1. LiBGeO₄ in I4̄: HSE06@PBE calculated minimum direct band gap 6.704 eV
2. ScSb3Te6 in Cm, neutral Te vacancy (site 4 of 6), 30-atom cell, from the pure elements: PBE+D3(BJ) formation enthalpy 1.47 eV
3. SnMgN₂ in R3m: DFT (PBEsol) volume 14.1 Å^3/atom
4. La2NbCrGe6 in P-3m1: DFT-LDA average DOS within approximately ±0.4 eV of the Fermi level 0.462 states/eV per atom
5. Ru in Fm-3m: DFT (PBE) average DOS within approximately ±0.4 eV of the Fermi level 0.981 states/eV per atom
6. Ni2Ge in P63/mmc, (11-20) surface, 4.0 Å film: DFT (PBEsol) surface energy per unit area 1.63 J/m^2
7. Ba2SrTi3O9 in Amm2, neutral Sr-on-Ba antisite (site 1 of 2), 30-atom cell, from the pure elements: DFT (PBE) (remark: doubtful: it includes the strain energy of another functional's geometry) formation enthalpy -0.48 eV
8. Bi₃Rb₂ in Fmmm, neutral bismuth-site vacancy (6-fold site), 30-atom supercell, Bi-rich conditions: DFT (PBE) formation enthalpy 1.03 eV
9. Ti₃Sr₂BaO₉ in P3̄m1, nickel at the titanium position (site 1 of 2), with 16.7% nickel: HSEsol calculated energy separation between the highest filled and lowest empty states 2.021 eV
10. VTl₃Se₃S in R3m: DFT (PBEsol) volume 27.4 Å^3/atom
11. HfTiN2 in P-3m1: DFT (PBEsol) formation energy -1.61 eV per atom
12. In5P3As2 in Cm: HSE03 calculated largest energy gap near the Fermi level 0.783 eV, calculated energy separation between the highest filled and lowest empty states 0.783 eV; vs measured: In5P3As2 (alloy, F-43m): band gap = 0.93 eV (film, 4 K, photoluminescence)